ordered Ta<sub>0.375</sub>Nb<sub>0.625</sub> [P4/mmm] was studied in v2-sregTM, where its near-Fermi-level density of states (DOS, window half-width ≈ 0.2 eV) equals 1.432 states/eV per atom.
A (001) surface slab of SnPd<sub>2</sub>Ca (~11 Å thick, indexed on the ordered crystal's axes, outermost Ca replaced by Mg) was studied in HSE12, where its calculated electronic band gap equals 0.0 eV.
Within r²SCAN, CdAl<sub>2</sub>Ga<sub>6</sub>Pd<sub>6</sub> [R-3] is found to have a cell volume per atom of 17 Å³/atom.
Within HSE, a (11-20) film of MgZnIn (about 9 Å thick, with Sn for the outermost In) is found to have an E<sub>vac</sub> − E<sub>F</sub> of 4.2 eV.
Bi2TaNbO8 [P2] was studied in GGA-PBEsol, where its median optical transition energy E<sub>med</sub> equals 5.896 eV.
Experiment gives BiBr3 (C2/m) a volume of 36.37 Å³/atom (diffraction). Within rVV10, BiBr<sub>3</sub> [R-3] is found to have a cell volume per atom of 35 Å³/atom.
The (100) surface of In4GaAs2Sb3 [I-4m2] (4.4 Å film) was studied in r²SCAN, where its ionisation energy equals 4.9 eV.
Within OFR2, Ag<sub>3</sub>AuY<sub>2</sub> [P4mm] is found to have a near-Fermi-level density of states (DOS, window half-width ≈ 0.4 eV) of 0.366 states/eV per atom.
CdCu<sub>2</sub>GeS<sub>2</sub>Te<sub>2</sub> [C2] was studied in HSE, where its calculated largest energy gap near the Fermi level equals 1.078 eV and its calculated ε(lowest unoccupied) − ε(highest occupied) equals 1.078 eV.
The Ga<sub>Al</sub><sup>0</sup> defect (site 1 of 3) in Al<sub>6</sub>GaYN<sub>8</sub> [P-42m] (calculated in a cell of 32 atoms) was studied in evGW0@r2SCAN, where its calculated largest energy gap near the Fermi level equals 4.042 eV and its calculated ε(lowest unoccupied) − ε(highest occupied) equals 4.042 eV.
HgLiFrS<sub>2</sub> [I-4m2] was studied in PET-MAD-S 1.6 (machine-learned potential), where its C44 equals 15.47 GPa and its Hill-averaged Poisson ratio equals 0.238.
Within GGA-PBEsol, GeSiCSn [Pmm2] is found to have a near-Fermi-level density of states (DOS, window half-width ≈ 0.2 eV) of 0.165 states/eV per atom.
Within GGA-PBEsol, a neutral O vacancy (site 2 of 4) in Lu2Si2O7 [P41212] (44-atom cell, from the pure elements) is found to have a formation energy E<sub>f</sub> of 6.1 eV.
Within r²SCAN, the (11-20) surface of Ba2Pt6AlP [R-3m] (13.1 Å film) is found to have an E<sub>vac</sub> − E<sub>F</sub> of 4.3 eV.
A (001)-oriented surface of PtPS [P2<sub>1</sub>3] (film thickness 11.6 Å) was studied in r²SCAN, where its ionisation energy equals 5.4 eV.
Within HSE, a (001)-oriented surface of Ga<sub>2</sub>Mg<sub>5</sub> [C2/c] (film thickness 4.5 Å) is found to have an E<sub>vac</sub> − E<sub>F</sub> of 3.6 eV.
The As<sub>P</sub> defect (4-fold site) in Cu<sub>4</sub>Sr<sub>2</sub>GeP<sub>3</sub> [P-4m2] (1 of 12 replaced) was studied in GGA-PBEsol, where its substitutional energy equals 0.0 eV.
The V<sub>Mo</sub><sup>0</sup> defect (site 1 of 2) in a sheet of ReMoS<sub>4</sub> (calculated in a cell of 36 atoms) was studied in TASK (remark: doubtful: a missing or small moment may come from starting with too little spin, or none), where its E<sub>vac</sub> − E<sub>F</sub> equals 4.9 eV.
Within HSE, Ir<sub>3</sub>Y [C2/m] (remark: doubtful: it includes the strain energy of another functional's geometry) is found to have a formation energy of -0.7 eV atom⁻¹.
Within r²SCAN, the Cd<sub>Ag</sub> defect in AuAgS<sub>2</sub> [P-1] (1 of 9 replaced) is found to have a substitutional energy of -0.7 eV.
Within r²SCAN, a (010)-oriented surface of eta-Sn<sub>4</sub>Au [Ccce] (film thickness 17.6 Å) (remark: doubtful) is found to have a near-Fermi-level density of states (DOS, window half-width ≈ 0.2 eV) of 0.471 states/eV per atom.
Within optB88-vdW, a (110)-oriented surface of AlGa<sub>2</sub>Ir<sub>3</sub> [P4/mmm] (film thickness 8.5 Å) is found to have an E<sub>vac</sub> − E<sub>F</sub> of 5.1 eV.
The As<sub>W</sub> defect in delta-WN [P-6m2] (1 of 18 replaced) was studied in r²SCAN, where its a-axis length equals 2.859 angstrom, its c lattice constant equals 2.910 angstrom, its average bond length at the dopant site (6 nearest neighbors) equals 2.342 angstrom and its change in cell volume per atom equals 1.153 %.
MgLa2VO6 [R-3] was studied in r²SCAN, where its magnetic moment equals 0.1 Bohr magnetons per atom.
Within r²SCAN, a neutral N vacancy (next to 1 B) in Al3BN2P2 [P3m1] (32-atom cell, from the pure elements) is found to have a formation energy E<sub>f</sub> of 5.0 eV.
Within r2SCAN-L, a neutral Mg interstitial in MgZr3 [Pmmn] (32-atom cell) is found to have a near-Fermi-level density of states (DOS, window half-width ≈ 0.4 eV) of 1.041 states/eV per atom.
A nanosheet of ordered W<sub>0.5</sub>Mo<sub>0.5</sub>O<sub>3</sub> [Pm] (thickness of 2 layers) was studied in r²SCAN, where its calculated smallest direct gap equals 2.155 eV.
Within r2SCAN+SOC, a (100)-oriented surface of In<sub>3</sub>Ti [I4/mmm] (film thickness 4.2 Å) (remark: doubtful) is found to have a near-Fermi-level density of states (DOS, window half-width ≈ 0.2 eV) of 0.898 states/eV per atom.
Within r²SCAN, ordered Si<sub>0.5</sub>Sn<sub>0.5</sub> [P-3m1] is found to have an a-axis length of 4.244 angstrom and a c lattice constant of 13.92 angstrom.
A (110)-oriented surface of Sc<sub>3</sub>Y<sub>2</sub> [I4/mmm] (film thickness 9.5 Å) was studied in AM05, where its near-Fermi-level density of states (DOS, window half-width ≈ 0.2 eV) equals 2.146 states/eV per atom.
V4Ni3 [P6/mmm] was studied in r²SCAN, where its formation energy equals -0.2 eV atom⁻¹.
PdFeLa<sub>2</sub>O<sub>6</sub> [R-3] was studied in HSE (remark: not the ground state), where its magnetic moment equals 0.4 Bohr magnetons per atom.